| Crystal | Symmetry | System | Method | Remark | Result | observed |
|---|---|---|---|---|---|---|
| hexagonal tungsten carbide (11-20) | P-6m2 | slab thickness = 4.4 Å | PBE | - | work function Φ 4.53 eV | WC (P-6m2): work function 3.7 eV |
| Li2CdCl4 | Fd-3m | - | PBEsol | - | average ε∞ 3.245; directionally averaged long-wavelength refractive index 1.802; Δn (ne − no) 0.000 | - |
| KSnAs | P63mc | - | PBEsol | - | heat of formation -0.39 eV/atom | - |
| FeB-type HfSi | Pnma | Zr substituting for Hf, 1 in 16 | PBE | - | substitution energy -0.27 eV | - |
| SiGeN2O | Cc | - | r2SCAN | - | mixing enthalpy with respect to Cmc21 Ge2N2O and Cmc21 Si2N2O 1.668 meV per atom | - |
| tetragonal bismuth oxyiodide | P4/nmm | free-standing 2D crystal, layer count 1 | PBE+D3 | - | electron affinity (EA) 4.69 eV | - |
| body-centered cubic molybdenum | - | - | MACE-MPA-0 (machine-learned potential) | - | bulk modulus K 307 GPa | bulk modulus 261.2 GPa (bcc, polycrystal, 298 K) |
| TiAlO3 (11-20) | R3c | slab thickness = 7.4 Å | PBEsol | - | theoretical band gap Eg 0.00 eV | - |
| MgZn3O4 | Pm-3m | neutral Li interstitial, 32-atom cell | rev-vdW-DF2 | - | theoretical max. energy gap near EF 1.156 eV; theoretical highest occupied to lowest unoccupied eigenvalue gap 0.000 eV | MgZn3O4 (alloy, P63mc): band gap 3.83 eV (film, optical absorption) |
| Sc2TiSiO7 | Cm | - | PBEsol | - | lattice parameter a 6.394 angstrom; unit cell dimension b 8.654 angstrom; lattice parameter c 4.946 angstrom; calculated density 3.444 g/cc; mean nearest-neighbour distance 1.775 angstrom; conventional unit cell angle β 101.8 ° | - |
| pyrite-type rhodium ditelluride (001) | - | slab thickness = 12.9 Å | rVV10 | - | work function Φ 4.63 eV | - |
| NaPb (110) | P4/mmm | slab thickness = 7.1 Å | MACE-MPA-0 (machine-learned potential) | - | γ_surf 0.32 J/m² | - |
| InTe (indium monotelluride) | - | free-standing 2D crystal | PBEsol | - | lattice parameter a 4.281 angstrom; distance between the outermost atomic planes 5.547 angstrom | - |
| Sc2Co2SnSi | Fmm2 | - | PBE | doubtful: the cell and its end members may not have kept one structure | mixing enthalpy with respect to Fmmm ScCoSn and Fmmm ScCoSi 41.54 meV per atom | - |
| titanium dioxide(B) | - | (001) facet, slab thickness = 6.3 Å | PBE | - | IP 6.88 eV | TiO2 (P42/mnm): ionisation energy 7.57 eV (single crystal, (001) face, UPS work function plus XPS valence-band edge) |
| TiV4Si3 | I4/mcm | - | PET-OMAD-S (machine-learned potential) | - | atomic volume 13.0 Å^3/atom | - |
| Ti2TaCo9 | P4/mmm | substitutional Al impurity at the Co site (site 4 of 4), 11.1% Al-doped | PBEsol | - | lattice parameter c 11.05 angstrom; average distance from the impurity site to the 12 nearest atoms 2.600 angstrom; ΔV/V (per-atom volumes) 3.283 % | - |
| In5Sb3 | I4/mmm | - | PET-OMAD-S (machine-learned potential) | - | atomic volume 26.1 Å^3/atom | - |
| NaCl-type barium sulfide | - | substitutional N impurity at the S site, 25% N-doped | PBE+D3 | - | net magnetic moment of the simulation cell (spin only) 1 Bohr magnetons; largest on-site spin moment 0.332 Bohr magnetons | - |
| NbMn (010) | Cmmm | slab thickness = 11.1 Å | LDA | - | net magnetic moment μ 0.25 μB/atom | - |
| Nb3Sn (niobium-tin) | - | (111)-oriented film, with a thickness of about 7 Å | rVV10 | - | density of electronic states g(E) within roughly 0.2 eV on either side of the Fermi level 1.282 states/eV per atom | - |
| Mo2SSeTe2 | P3m1 | neutral Se-on-Te antisite (site 2 of 2), 24-atom cell, from the pure elements | PBE+D3(BJ) | - | formation energy E_f -0.68 eV | - |
| B19 TiPt | Pmma | (001) surface, 14.5 Å film | r2SCAN | - | theoretical band gap Eg 0.00 eV | - |
| Ga5P4As | Cm | - | SevenNet-l3i5 (machine-learned potential) | - | atomic volume 21.3 Å^3/atom | - |